First-principles data

PET-OMat-S (machine-learned potential) gives Al4IrPt3 (Pm, #6) a volume of 15.5 Å3/atom.
LDA predicts that fcc platinum has a volume of 14.7 Å3/atom. As measured, it has a volume of 15.09 Å³/atom (diffraction).